formula & symmetry & case & theory & remark & result & measured \\
\hline
hexagonal gallium phosphide & - & - & PBE & - & bulk modulus K 76 GPa & GaP (zincblende, F-43m): bulk modulus = 88.7 GPa \\
Hf3 N8 Nb5 & Fmm2 & +3% biaxial strain parallel to (001), zero out-of-plane strain & PBE & doubtful: the average over energy may be far from the value at the Fermi level itself, and can even change the other way & density of states within about 0.4 eV of the Fermi energy 0.350 states/eV per atom & - \\
O8 Pb1 Si1 Zr2 & I-4 & - & MACE-MPA-0+D3(BJ) (machine-learned potential) & - & elastic constant C11 222.5 GPa; elastic constant C12 255.0 GPa; elastic constant C13 134.6 GPa; elastic constant C33 286.0 GPa; elastic constant C44 11.08 GPa & - \\
Ga2 N7 Y5 & R3m & lattice parameters set to In5Ga2N7 values & LDA & - & electron effective mass 0.23 m0 & - \\
Hf1 O4 Sn1 & Cmmm & - & PBEsol & - & static dielectric constant 17 & - \\
WC-type VN & P-6m2 & - & GFN1-xTB (tight binding) & - & average volume per atom 8 Å^3/atom & VN (Fm-3m): volume = 8.79 Å³/atom (diffraction) \\
Mo1 Ru3 & P-6m2 & - & PBE & - & a-axis lattice constant 2.743 angstrom; c lattice constant 8.736 angstrom; theoretical density 11.64 g/cm^3; mean nearest-neighbour distance 2.679 angstrom; minimum distance from Mo to its nearest neighbors 2.735 angstrom; longest Mo–X distance (X = first-shell neighbor) 2.743 angstrom & - \\
ordered CdSnS1.5Te0.5 & Pmmm & - & PBE & - & theoretical density 5.777 g/cm^3; mean nearest-neighbour distance 2.845 angstrom; a-axis lattice constant 4.072 angstrom; b-axis lattice constant 5.938 angstrom; c lattice constant 8.155 angstrom; mean Cd-site bond distance (CN = 6) 2.914 angstrom & - \\
ordered Mg2Si0.5Ge0.5 & P4/mmm & uniaxial strain ε = +1.5% along [100] & PET-MAD-S 1.6+D3(BJ) (machine-learned potential) & - & lowest zone-center optical phonon frequency (negative if imaginary) 146.7 1/cm & - \\
face-centered cubic iridium & - & - & LDA & - & elastic constant C44 294.6 GPa; Poisson's ratio (Voigt–Reuss–Hill average) 0.242; polycrystalline longitudinal elastic wave velocity vl 5.675 km s⁻¹; transverse acoustic velocity vT in polycrystalline form 3.311 km s⁻¹; Debye temperature derived from elastic moduli 455.1 K & C44 = 256 GPa (fcc, 298 K), Poisson's ratio = 0.26, longitudinal speed of sound = 5380 m/s (fcc, 293 K), transverse speed of sound = 3.14 km/s (cubic, 0 K), Debye temperature = 420 K (low-temperature value) \\
B2 N1 P1 & P3m1 & uniaxial strain ε = +0.5% along [1-100] & LDA & - & lowest zone-center optical phonon frequency (negative if imaginary) 268.1 1/cm & - \\
WMo3O12 & - & sheet, +0.5% uniaxial strain in its plane, at right angles to a shortest lattice vector & PBEsol & doubtful & ionisation energy 8.1 eV & - \\
zinc-blende GaN & F-43m & - & PBE & - & average volume per atom 12 Å^3/atom & GaN (P63mc): volume = 11.52 Å³/atom (diffraction) \\
Y2CaSe4 & Fd-3m & - & PBE & - & theoretical density 4.077 g/cm^3; mean nearest-neighbour distance 2.844 angstrom; a-axis lattice constant 12.03 angstrom; mean Ca-site bond distance (CN = 4) 2.828 angstrom & Y2CaSe4 (Yb3Se4 type): density = 4.47 g/cm³ (X-ray) \\
O8 Ti1 V3 & P2/m & - & PBEsol & - & a-axis lattice constant 4.553 angstrom; b-axis lattice constant 2.844 angstrom; c lattice constant 9.127 angstrom; theoretical density 4.620 g/cm^3; mean nearest-neighbour distance 1.903 angstrom; lattice parameter β (conventional cell) 90.33 degrees & - \\
TlAu3NI & P3m1 & on the lattice of CsAu3NI & PBEsol & - & mean nearest-neighbour distance 2.373 angstrom; mean Tl-site bond distance (CN = 12) 3.555 angstrom & - \\